First-principles data

Task: estimate the r²SCAN result for orthorhombic Ba3Ti2O7 (barium titanium oxide) [No. 42] (P = 7.5 GPa).
Answer: lowest zone-center optical phonon frequency (negative if imaginary) 62.16 cm⁻¹, mean electronic dielectric constant ε∞ 5.197 and orientationally averaged refractive index in the long-wavelength limit 2.280

Task: estimate the GGA-PBEsol result for PtCu3 [Pm-3m] (+2.4% biaxial strain in the (001) plane, other dimensions held) (remark: without LO-TO splitting).
Answer: ω_max(Γ) 216 cm⁻¹

Q: What does r2SCAN+rVV10 give for rhombohedral PdPbF6 (palladium lead fluoride) [No. 148]?
A: The cell volume per atom is 14.7 Å^3/atom.

Task: estimate the PET-OMat-S (machine-learned potential) result for BaAu2SnSe4 [I222].
Answer: E_form -0.72 eV per atom

Task: estimate the MEAM (force field) result for osbornite (NTi) (ε_biax = +2% in the (111) plane).
Answer: strain energy 13.91 meV/atom and direction-averaged in-plane stress σip (positive for tension) 11.24 GPa

Q: What does r²SCAN give for tetragonal GeHfO8Zr2 [No. 82]?
A: The calculated density is 7.120 g/cm^3, the mean nearest-neighbour distance is 1.937 angstrom, the lattice parameter a is 5.001 angstrom, the c-axis length is 10.47 angstrom, the average distance from Ge to its 4 nearest neighbors is 1.779 angstrom and the average distance from Hf to its 4 nearest neighbors is 2.024 angstrom.

Q: What does r²SCAN give for hexagonal Ge2Hf3SiW3 [No. 189] (remark: without LO-TO splitting)?
A: The ω_max(Γ) is 435 cm⁻¹.

Q: What does HSE give for cubic Ba2ErO6P [No. 225] (+1.6% strain applied along the [110] axis)?
A: The net magnetization is 0.30 μB per atom.

Q: What does r2SCAN+rVV10 give for orthorhombic MoO3?
A: The calculated direct gap Eg,dir is 3.195 eV.
Experiment gives MoO3 (orthorhombic alpha-MoO3, Pnma) a smallest direct gap of 3.2 eV (nanostructure, diffuse reflectance spectroscopy).

Q: What does LDA give for rhombohedral GeO6Sc2Zn [No. 148]?
A: The calculated direct gap Eg,dir is 4.042 eV.

Task: estimate the GGA-PBEsol result for rhombohedral PbSeSn4Te4 [No. 160] (remark: doubtful: differences from other cells or methods may come from unequal k-meshes, smearings or other settings; without LO-TO splitting).
Answer: ω_max(Γ) 139 cm⁻¹

Q: What does GGA-PBEsol give for NaAgIn2S4 [I-4] (remark: doubtful)?
A: The static dielectric constant ε0 is 9.0.